As measured, unstrained Cu2ZnSnSe4 (I-42m) has a volume of 22.93 Å³/atom (diffraction).
Task: estimate the PET-OMAD-S+D3(BJ) (machine-learned potential) result for kesterite-type Cu2ZnSnSe4 (ε_biax = +1.5% in the (001) plane).
Answer: volume per atom 22.0 A^3/atom

Q: What does RPBE give for rhombohedral LaYCr2O6 in R3?
A: The highest spin moment of any atom is 2.649 μ_B.